DFT results

Task: estimate the HSE06 hybrid DFT result for Ge2STe (100) (P21/m, No. 11) (d_slab = 17.3 Å) (remark: doubtful: the cells may differ in a second way, such as a distortion that only some of them made, so their differences needn't come from the stated change).
Answer: computed band gap 1.31 eV

Task: estimate the HSE06+D3(BJ) result for orthorhombic copper germanate (remark: not the ground state).
Answer: computed band gap 3.04 eV
Measurements on it find an optical gap of 3.5 eV (roughly, at an unstated temperature, from the absorption edge).

Task: estimate the HSE06 hybrid DFT result for AgCuLa2 (100) (Pmn21, No. 31) (d_slab = 9.4 Å).
Answer: computed band gap 0.00 eV

Task: estimate the HSE12s result for As4MoV (010) (Cm, No. 8) (d_slab = 8.2 Å).
Answer: computed band gap 0.00 eV

Task: estimate the r2SCAN meta-GGA result for AlMnPtRh (110) (F-43m, No. 216) (d_slab = 8.6 Å).
Answer: computed band gap 0.00 eV

Q: What does HSE06 hybrid DFT give for CuRuSr2Zn6 (C2/m, No. 12)?
A: The computed band gap is 0.00 eV.

Q: What does HSE06+D3 give for an ultrathin sheet of InSe2 (C2/m, No. 12) (2L)?
A: The computed band gap is 1.18 eV.

Task: estimate the HSE06 hybrid DFT result for CHf4NZr4 (C2/m, No. 12).
Answer: computed band gap 0.00 eV